Computed values

According to G0W0@HSE06, Cl₃CsIn in I4/m (based on the r²SCAN-rVV10 crystal structure) has a computed E_g (direct) of 3.91 eV. As measured, it has an optical gap of 3.0 eV (charge-ordered distorted double perovskite, 300 K, optical absorbance).
According to PBE0, stibnite Sb2S3 in Pnma (on the r2SCAN+rVV10 structure) has a computed E_g (direct) of 2.57 eV. When Sb2S3 (Pnma) is measured, the smallest direct gap is 1.72 eV (single crystal, direct, optical absorption).
At the HSE06, corrected for spin-orbit coupling level, Cs₂O₁₂TeW₃ in P6₃ shows a computed E_g (direct) of 3.91 eV.
According to revPBE, NiPS₃ (nickel hexathiohypodiphosphate) in C2/m (remark: it relaxed far from the starting structure) has a computed E_g (direct) of 0.98 eV. Experiment gives it a band gap of 1.8 eV (monoclinic layered, single crystal, spectroscopic ellipsometry).
At the HSE06 level, Ag₂KPS₄ in I4̄2m shows a computed E_g (direct) of 3.09 eV.
According to r2SCAN+D3, Ba₂Cu₃NaS₅ in C2/m has a computed E_g (direct) of 0.98 eV.
At the SCAN level, pyrite-type osmium diselenide shows a computed E_g (direct) of 0.37 eV.
At the CAM-B3LYP level, InNaSe₂ in R3̄m (with r2SCAN cell and atomic positions) shows a computed E_g (direct) of 4.46 eV.
According to r2SCAN, SrMgF₄ (strontium magnesium tetrafluoride) in P2₁ has a computed E_g (direct) of 7.74 eV.
At the r2SCAN0 level, ZnWO₄ (zinc tungsten oxide) in P2/c (with r2SCAN cell and atomic positions) shows a computed E_g (direct) of 5.49 eV.
According to G0W0@HSE06, rock-salt RbCl in Fm-3m (on the r2SCAN+rVV10 structure) has a computed E_g (direct) of 8.57 eV. As measured, RbCl (Fm-3m) has a band gap of 8.2 eV (rocksalt, 80 K, direct, Γ15(3/2)-Γ1 interband threshold, optical absorption).
At the PBEsol-1/2 level, alpha-tin(II) selenide in Pnma (based on the r²SCAN-rVV10 crystal structure) shows a computed E_g (direct) of 1.73 eV. In the lab, it shows a smallest direct gap of 1.05 eV (orthorhombic layered Pmcn, 300 K, polarised white-light reflection/transmission).
At the r2SCAN+D4 level, Na3MoO4Cl in P4/nmm shows a computed E_g (direct) of 4.83 eV.
At the LAK level, CuHgO₆Se₂ in P2₁/c shows a computed E_g (direct) of 1.97 eV.
According to r2SCANh, Pb7O4(BO3)Br3 in C2/c has a computed E_g (direct) of 2.96 eV.
At the rVV10 level, Li₄GeS₄ (lithium orthothiogermanate) in Pnma shows a computed E_g (direct) of 2.31 eV. In the lab, it shows a band gap of 4.13 eV (orthorhombic).
At the DD-RSH-CAM with spin-orbit coupling level, AsRb₃S₁₁Ta₂ in Cc (based on the r²SCAN-rVV10 crystal structure) shows a computed E_g (direct) of 3.52 eV. Measurements on AsRb3S11Ta2 (Cc) find an optical gap of 2.21 eV (powder, electronic absorption spectroscopy).
According to GLLB-SC, Ag₂KS₃Sb in P1̄ (with r2SCAN cell and atomic positions) has a computed E_g (direct) of 3.12 eV.
At the HSE06 level, rock salt barium monoselenide in Fm3̄m shows a computed E_g (direct) of 3.07 eV. As measured, it has a smallest direct gap of 3.66 eV (NaCl type, single crystal, 2 K, direct gap at X point).
At the QSGW with the vertex level, LiSrAl₃N₄ (strontium lithium aluminum nitride) in P1̄ (with r2SCAN cell and atomic positions) shows a computed E_g (direct) of 5.83 eV.
According to G0W0@r2SCAN, chalcopyrite zinc tin diarsenide (based on the r²SCAN-rVV10 crystal structure) has a computed E_g (direct) of 0.68 eV. When it is measured, the band gap is 0.7 eV.
According to MS2, CrBr3 in R-3 has a computed E_g (direct) of 2.67 eV. Experimentally, it has an optical gap of 1.48 eV (1.6 K, photoluminescence).
According to PBE0, ferberite (FeWO4) in P2/c has a computed E_g (direct) of 3.22 eV.
At the QSGW with the vertex level, zinc blende beryllium telluride (with r2SCAN cell and atomic positions) shows a computed E_g (direct) of 5.11 eV. Measurements on it find a smallest direct gap of 4.1 eV (298 K).